{"formula": "potassium hexafluoroniobate(V)", "sg": "#132", "xc": "GGA-PBE", "volume [Å³ per atom]": 18.1, "lab value": "KNbF6 (P-4c2): volume 16.85 Å³/atom (diffraction)"}
{"formula": "MgBe3Se4", "sg": "#215", "xc": "r2SCAN+rVV10", "volume [Å³ per atom]": 19.2}
{"formula": "RbPd3S2", "sg": "#12", "xc": "r2SCAN+rVV10", "volume [Å³ per atom]": 19.8}
{"formula": "silver bismuth ditelluride", "sg": "#160", "xc": "r2SCAN+rVV10", "volume [Å³ per atom]": 30.8, "lab value": "AgBiTe2 (P-3m1): volume 29.89 Å³/atom (diffraction)"}
{"formula": "Na2Mg3Cl8", "sg": "#166", "xc": "HSE", "calculated band gap [eV]": 6.67}
{"formula": "Rb2BiO3", "sg": "Cm", "xc": "r²SCAN", "volume [Å³ per atom]": 21.6}
{"formula": "Cs2NaIrF6", "sg": "#225", "case": "gap: G0W0, wavelength: 589, thickness: 500", "xc": "an independent-particle absorption spectrum with spin-orbit coupling (PBE, with G0W0's shift)", "Abbe number with spin-orbit coupling": 104.5}
{"formula": "FeTc2O8", "sg": "#12", "xc": "r2SCAN+rVV10", "formation energy [eV per atom]": -1.52}